Calculated properties

1. NbTiSe4 (space group Cmmm): r²SCAN calculated band gap 0.00 eV
2. orthorhombic AgCNS, -1% uniaxial strain along [001]: evGW0@r2SCAN calculated band gap 4.06 eV [experiment: AgCNS (C2/c): band gap 3.4 eV (powder, nanostructure, diffuse reflectance)]
3. hexagonal WC (space group P-6m2), +2.4% uniaxial strain along [1-100]: r²SCAN density of states within about 0.2 eV of the Fermi level 0.136 states/eV per atom, energy relative to the unstrained cell 11.57 meV/atom, uniaxial stress, positive in tension 14.75 GPa
4. tetragonal Hf5IrGa2 (space group No. 139): GGA-PBEsol lowest optical phonon at the zone centre (negative if imaginary) 83.72 cm⁻¹
5. tetragonal Sr2CuNi3P4 (space group No. 115): SOGGA11 calculated band gap 0.00 eV
6. LaAuGa6 (space group P4/mmm), +1.5% biaxial strain in the (001) plane: GGA-PBEsol calculated band gap 0.00 eV
7. rhombohedral Sc3In3SnSe8 (space group No. 166): MACE-MPA-0 (machine-learned potential) shear modulus (Hill average) 18.83 GPa, Young's modulus (Hill average) 47.12 GPa, elastic constant C11 68.38 GPa, elastic constant C12 16.04 GPa, elastic constant C13 18.08 GPa, elastic constant C33 46.80 GPa
8. Ba2CoZnO2S2 (space group P3m1), +3.6% biaxial strain in the (0001) plane: GGA-PBEsol (remark: doubtful) mean electron mass 7.53 electron masses